2H-Si, (0001)-plane biaxial strain: +3%
functional: optB86b-vdW
remark: without LO-TO splitting
highest zone-center phonon: 488 cm⁻¹
experimental value: unstrained Si (4-layer polytype, P63/mmc): highest zone-centre phonon 516 cm⁻¹ (powder, Raman at room temperature)

NaAgO (space group I4/mmm), relaxed from I-4m2
functional: PBEsol
volume: 16.9 Å³ per atom
experimental value: volume 17.43 Å³/atom (diffraction)

HfSn3S8 (space group P-4m2), at 3 GPa
functional: r2SCAN+D3(BJ)
volume: 21.2 Å³ per atom

TiV$_3$O$_8$ (space group P2/m), (001)-plane biaxial strain: +0.5%
functional: SevenNet-0 (machine-learned potential)
energy relative to the unstrained cell: 0.354 meV/atom
mean in-plane stress, positive in tension: 1.091 GPa

Mo$_3$CrN$_4$ (space group P2/m)
functional: PBE
volume: 9.6 Å³ per atom

ReSSe (space group P-3m1)
functional: rev-vdW-DF2
density of states within about 0.2 eV of the Fermi level: 0.627 states/eV per atom

Pb$_4$SnSe$_5$ (space group I4/mmm), +0.8% strain applied along the [001] axis
functional: PET-OMAD-S (machine-learned potential)
energy relative to the unstrained cell: 0.647 meV/atom
uniaxial stress, positive in tension: 0.921 GPa

L10 TiGa (space group P4/mmm), +1.6% biaxial strain in the (001) plane
functional: PBEsol
lattice constant a: 2.820 Å
lattice constant c: 3.857 Å
density: 6.364 g/cm³
mean distance to the nearest neighbour: 2.774 Å
shortest distance from Ga to its first shell of neighbours: 2.774 Å
longest distance from Ga to its first shell of neighbours: 2.820 Å

Ni2Ge (space group P63/mmc)
functional: PBEsol
volume: 11.4 Å³ per atom

VPO$_5$ (space group C2/m), shear strain of +1.5% between the [010] and [100] directions
functional: PBEsol
remark: doubtful
electron effective mass: 3.84 electron masses

ordered In$_{0.25}$Ga$_{0.25}$Al$_{0.5}$N (space group P-42m), at 2.5 gigapascals
functional: PBE
lattice constant a: 4.576 Å
lattice constant c: 4.570 Å
density: 5.110 g/cm³
mean distance to the nearest neighbour: 1.951 Å
shortest distance from In to its first shell of neighbours: 2.120 Å
longest distance from In to its first shell of neighbours: 2.120 Å

SrCuSnO$_4$ (space group I4mm)
functional: PBE+D3(BJ)
remark: doubtful
density of states within about 0.2 eV of the Fermi level: 0.140 states/eV per atom